Computed values

Nb₂CN (No. 156), W on the Nb site (site 3 of 4), 6.25% W doping by HISS (remark: doubtful: this method may have relaxed the cell to another structure than the given one) -> density of electronic states g(E) within roughly 0.4 eV on either side of the Fermi level 0.273 states/eV per atom
Sc6IrTeSe (P-62c) by BEEF-vdW -> density of electronic states g(E) within roughly 0.4 eV on either side of the Fermi level 1.063 states/eV per atom, energy of mixing ΔE_mix (reference states: Sc₆IrTe₂ and Sc₆IrSe₂, both in space group P6̄2m) 8.876 meV atom⁻¹
Sr2Ir2InSi (P4mm), neutral Ir-on-In antisite, 24-atom cell by rev-vdW-DF2 (remark: doubtful: the average over energy may be far from the value at the Fermi level itself, and can even change the other way) -> density of electronic states g(E) within roughly 0.4 eV on either side of the Fermi level 0.446 states/eV per atom
lanthanum cobalt carbide (LaCoC₂) (No. 38), Ni on the Co site, on 1 of 8 sublattice sites by MGGAC -> density of electronic states g(E) within roughly 0.4 eV on either side of the Fermi level 0.339 states/eV per atom
intermetallic Mg₃Zr₂ (No. 166), Nb on the Zr site, on 1 of 14 sublattice sites by TM -> density of electronic states g(E) within roughly 0.4 eV on either side of the Fermi level 0.799 states/eV per atom
bilayer manganite Mn₂LaSr₂O₇ by r²SCAN+rVV10 -> density of electronic states g(E) within roughly 0.4 eV on either side of the Fermi level 0.082 states/eV per atom, degree of spin polarisation around E_F 98.47 %, highest spin magnetic moment among all atomic sites 3.071 μ_B; vs experiment: ordered moment 2.63 μB (bilayer Ruddlesden-Popper, tetragonal, type-A AFM, for Mn, 20 K, single crystal neutron diffraction)
Ca2Ru3O10 (C2/m) by GGA-PBEsol -> density of electronic states g(E) within roughly 0.4 eV on either side of the Fermi level 0.592 states/eV per atom
magnesium zinc platinum silicide (MgZnPt₃Si) (No. 160) by HSE06 hybrid DFT -> density of electronic states g(E) within roughly 0.4 eV on either side of the Fermi level 0.189 states/eV per atom
ZrHfS₃Te (No. 164) by r2SCAN meta-GGA -> density of electronic states g(E) within roughly 0.4 eV on either side of the Fermi level 0.253 states/eV per atom
tetragonal Pt₂Si, Ga on the Pt site, 3.12% Ga doping by GGA-PBEsol -> density of electronic states g(E) within roughly 0.4 eV on either side of the Fermi level 0.311 states/eV per atom
cerium aluminum carbide (Ce₃AlC) (No. 221), Sn on the Al site, on 1 of 8 sublattice sites by r2SCAN meta-GGA -> density of electronic states g(E) within roughly 0.4 eV on either side of the Fermi level 1.357 states/eV per atom, degree of spin polarisation around E_F 56.22 %, total spin moment m_s of the cell 20.45 μ_B, highest spin magnetic moment among all atomic sites 0.707 μ_B
intermetallic CaLa₂Zn (No. 123) by AM05 -> density of electronic states g(E) within roughly 0.4 eV on either side of the Fermi level 1.252 states/eV per atom
CsCl-type InRh, Mn on the Rh site, on 1 of 16 sublattice sites by r2SCAN meta-GGA -> density of electronic states g(E) within roughly 0.4 eV on either side of the Fermi level 0.408 states/eV per atom
intermetallic NbFeNi₂ (No. 139), Ta on the Nb site, on 1 of 9 sublattice sites by r2SCAN meta-GGA -> density of electronic states g(E) within roughly 0.4 eV on either side of the Fermi level 0.640 states/eV per atom, degree of spin polarisation around E_F -40.99 %, total spin moment m_s of the cell 19.86 μ_B, highest spin magnetic moment among all atomic sites 2.526 μ_B
titanium copper antimonide (Ti₅CuSb₃) (No. 193), Nb on the Ti site (8-fold site), on 1 of 20 sublattice sites by r²SCAN+D3(BJ)+SOC -> density of electronic states g(E) within roughly 0.4 eV on either side of the Fermi level 0.650 states/eV per atom
hafnium tantalum niobium carbide (Hf₂TaNbC₄) (No. 166), neutral missing Hf atom, 32 atoms per supercell by GGA-PBEsol -> density of electronic states g(E) within roughly 0.4 eV on either side of the Fermi level 0.243 states/eV per atom